First-principles data

- monoclinic TaSbO5 in Pm: MACE-MPA-0 (machine-learned potential) (remark: doubtful; without LO-TO splitting) highest zone-center phonon 854 cm⁻¹
- tetragonal Cu3Fe in P4/mmm: revPBE (remark: doubtful: it includes the strain energy of another functional's geometry) formation energy 0.22 eV per atom
- FeSeS in Pmn21, +1.2% biaxial strain in the (100) plane: DFT-PBEsol longest distance from S to its first shell of neighbours 2.445 Å, strain normal to the (100) plane -0.668 %
- tetragonal ordered Sn0.5Si0.5O2 in P-421m: DFT-PBEsol formation energy -2.15 eV per atom
- wurtzite zinc oxide, (0001) plane strained biaxially by +1.5%: SevenNet-0 (machine-learned potential) energy relative to the unstrained cell 3.594 meV/atom, mean in-plane stress, positive in tension 3.064 GPa
- SnSeTe, sheet: DFT-PBEsol density of states within about 0.2 eV of the Fermi level 0.627 states/eV per atom
- hexagonal GaTi2 in P63/mmc: MACE-MPA-0 (machine-learned potential) volume 16.3 Å³ per atom; vs lab value: volume = 16.15 Å³/atom (diffraction)
- trigonal Zn5PbS3Se3 in P3m1: MACE-MPA-0 (machine-learned potential) lowest optical phonon at the zone centre (negative if imaginary) 11.79 cm⁻¹
- orthorhombic TiSnPb2O6 in Pmm2, strained +4.5% in shear between [100] and [010]: DFT (r2SCAN) electron effective mass 0.79 electron masses
- monoclinic VTi2HfO8 in Pm: DFT-PBEsol magnetic moment 0.08 μB per atom
- Al2TeSe, sheet: DFT (r2SCAN) calculated band gap 2.01 eV
- monoclinic AlGaCu2O4 in C2/m: MACE-MPA-0+D3(BJ) (machine-learned potential) formation energy -1.84 eV per atom
- rhombohedral Fe3PdIr3 in R3: DFT-PBEsol spin polarisation near the Fermi level -8.13 %, largest spin moment on one atom 2.645 μB
- PbMgS2 in I4/mcm: DFT (r2SCAN) volume 21.9 Å³ per atom
- trigonal PdNa2C2 in P-3m1, (0001) plane strained biaxially by +2%: DFT-PBE energy relative to the unstrained cell 1.761 meV/atom, mean in-plane stress, positive in tension 1.171 GPa
- TaSSe, isolated sheet, ε_biax = +4% in plane: DFT-PBE density of states within about 0.2 eV of the Fermi level 0.888 states/eV per atom, energy relative to the unstrained cell 43.91 meV/atom, mean in-plane stress, positive in tension 4.896 N/m
- zincblende indium arsenide in F-43m, (001) plane strained biaxially by -1%: TASK calculated band gap 0.69 eV; vs lab value: unstrained InAs (zinc blende, F-43m): band gap = 0.36 eV
- rhombohedral InBPAs in R3m: PET-MAD-S 1.6 (machine-learned potential) lowest optical phonon at the zone centre (negative if imaginary) 44.01 cm⁻¹
- monoclinic Bi2Ni in C2/m, (001) plane strained biaxially by -2.4%: SevenNet-0 (machine-learned potential) energy relative to the unstrained cell 4.861 meV/atom, mean in-plane stress, positive in tension -1.392 GPa
- BaMg2Bi2 in P-3m1: DFT-PBE calculated smallest direct gap 0.757 eV
- GaAl6N7 in R3m, -0.5% biaxial strain in the (0001) plane: DFT-PBEsol lattice constant a 3.092 Å, lattice constant c 53.38 Å, density 3.715 g/cm³, mean distance to the nearest neighbour 1.894 Å, shortest distance from N to its first shell of neighbours 1.885 Å, longest distance from N to its first shell of neighbours 1.952 Å
- monoclinic sodium hydroxide, (010) plane strained biaxially by +1.5%: DFT-PBEsol (remark: doubtful) hole mass (harmonic mean over directions) 1.295 m_e
- cubic lead fluoride in Fm-3m: DFT-PBEsol static dielectric constant 29.5; vs lab value: static permittivity = 29 (fluorite, single crystal, 298 K)
- CoAg2Cu in Pmm2: MS2 magnetic moment 0.48 μB per atom